When Sr4SnTe5 in I4/mmm, tetragonal is calculated with HSE06 with spin–orbit coupling, the 600 K intrinsic carrier concentration is 9.8e+14 cm^-3 and the 900 K intrinsic carrier concentration is 5.6e+16 cm^-3.
We ran PBEsol+U on trirutile Cr2WO6 and found that its strongest IR peak position is 607 cm^-1, its band strength A of the most intense IR absorption is 4113 km/mol, its sum of infrared (IR) band intensities is 11315 km/mol and its ω_LO,max is 781 cm^-1.
We ran r2SCAN with spin–orbit coupling on PbSn3Te4 in Cmmm, orthorhombic (remark: The undoped crystal's own electrons and holes change the coefficient by 10 μV/K or more up to 10¹⁸ per cm³ at 300 K, up to 10¹⁹ at 600 K and up to 10²⁰ at 900 K, and the second set's often at heavier doping and lower temperature too. Those values hang on the gap, and on giving electrons and holes the same relaxation time. r2SCAN usually makes a gap too narrow. HSE06 gives these bands a gap of 0.05 eV) and found that its intrinsic thermopower at 300 K with a scattering rate proportional to the density of states is 76 uV/K, its intrinsic thermopower at 600 K with a scattering rate proportional to the density of states is 62 uV/K and its intrinsic thermopower at 900 K with a scattering rate proportional to the density of states is 48 uV/K.
We ran r2SCAN with spin–orbit coupling on BaAl2Ge2 in Pnma (remark: The undoped crystal's own electrons and holes change the coefficient by 10 μV/K or more up to 10²⁰ per cm³ at 300 K, up to 10²⁰ at 600 K and up to 10²⁰ at 900 K, and the second set's often at heavier doping and lower temperature too. Those values, of which some even have their sign reversed, hang on the overlap, and on giving electrons and holes the same relaxation time. r2SCAN can close a real gap. HSE06 gives these bands no gap) and found that its thermoelectric power of the undoped crystal parallel to the c axis at 300 K is 32 uV/K, its thermoelectric power of the undoped crystal parallel to the c axis at 600 K is 42 uV/K and its thermoelectric power of the undoped crystal parallel to the c axis at 900 K is 48 uV/K.
When Na5AmO6 in C2/m, monoclinic is calculated with r2SCAN meta-GGA, the highest phonon frequency ω_max is 672 cm^-1, the frequency of the uppermost LO branch as q → 0 is 672 cm^-1, the ⟨ω_ph⟩ is 297 cm^-1, the Debye temperature from the mean phonon frequency is 570 K, the largest gap in the phonon spectrum is 37 cm^-1 and the ZPE is 55.3 meV atom⁻¹.
We ran r2SCAN+rVV10 and HSE06 on AgAu2F12 in P-1, triclinic and found that its static dielectric constant is 4.2.
When Ba2HOBr in P3m1, trigonal (at T = 300 K) is calculated with r2SCAN+rVV10, the lattice component of thermal conductivity (κ_l) is 4.2 W/(m·K), the lattice contribution to thermal conductivity in the isotopically pure limit is 4.2 W/(m·K), the κ_L at 100 nm grain size is 3.1 W/(m·K), the phonon thermal diffusivity D_ph is 3.2 mm²/s, the isochoric volumetric heat capacity is 1.32 MJ/(m³ K) and the specific-heat-weighted anharmonic phonon linewidth in percent of frequency is 2.1.
When RbGdO2 in R-3m, rhombohedral is calculated with r2SCAN meta-GGA (remark: without LO-TO splitting), the highest optical phonon frequency at Γ is 463 cm^-1.
We ran r2SCAN+U on Mg5NiO6 in C2/m, monoclinic and found that its Mg-projected ⟨ω_ph⟩ is 351 cm^-1, its Ni-projected ⟨ω_ph⟩ is 230 cm^-1 and its O-projected ⟨ω_ph⟩ is 448 cm^-1.
When Y2HfO5 in Pnma is calculated with r2SCAN meta-GGA, the strongest IR peak position is 320 cm^-1, the band strength A of the most intense IR absorption is 953 km/mol, the sum of infrared (IR) band intensities is 7645 km/mol and the ω_LO,max is 771 cm^-1.
When Sr2Ag2SeSF2 in P4mm is calculated with r2SCAN meta-GGA, the 11 component of the elastic stiffness tensor in Voigt notation is 116 GPa, the 12 component of the elastic stiffness tensor in Voigt notation is 35.7 GPa, the 13 component of the elastic stiffness tensor in Voigt notation is 45.6 GPa, the 33 component of the elastic stiffness tensor in Voigt notation is 77.9 GPa, the 44 component of the elastic stiffness tensor in Voigt notation is 33.0 GPa and the 66 component of the elastic stiffness tensor in Voigt notation is 27.9 GPa.
When RbFe2F6 in Pnma (at 300 K) is calculated with r2SCAN+U, the a-axis lattice thermal conductivity is 1.1 W/(m·K), the κ_L along b is 1.5 W/(m·K) and the c-axis lattice thermal conductivity is 1.1 W/(m·K).
When Ag4GeP10 in R3m (at 600 K) is calculated with r2SCAN meta-GGA (remark: metallic, and in good metals electrons carry most of the heat; the lattice part leaves out scattering by electrons, so may be too high), the lattice component of thermal conductivity (κ_l) is 0.98 W/(m·K), the lattice contribution to thermal conductivity in the isotopically pure limit is 0.98 W/(m·K), the κ_L at 100 nm grain size is 0.76 W/(m·K), the phonon thermal diffusivity D_ph is 0.48 mm²/s, the isochoric volumetric heat capacity is 2.03 MJ/(m³ K) and the specific-heat-weighted anharmonic phonon linewidth in percent of frequency is 6.5.
When monoclinic Y2O3 in C2/m is calculated with r2SCAN meta-GGA, the strongest IR peak position is 264 cm^-1, the band strength A of the most intense IR absorption is 831 km/mol, the sum of infrared (IR) band intensities is 4322 km/mol and the ω_LO,max is 644 cm^-1.
When SrVSeO6 in P-31c is calculated with r2SCAN meta-GGA, the Sr-projected ⟨ω_ph⟩ is 123 cm^-1, the V-projected ⟨ω_ph⟩ is 323 cm^-1, the Se-projected ⟨ω_ph⟩ is 299 cm^-1 and the O-projected ⟨ω_ph⟩ is 454 cm^-1.
Experimentally, CaRuO3 (Pnma) has a volume of 11.29 Å³/atom (diffraction). We ran r2SCAN meta-GGA on CaRuO3 in P6_322, hexagonal and found that its atomic volume is 13.3 Å3/atom.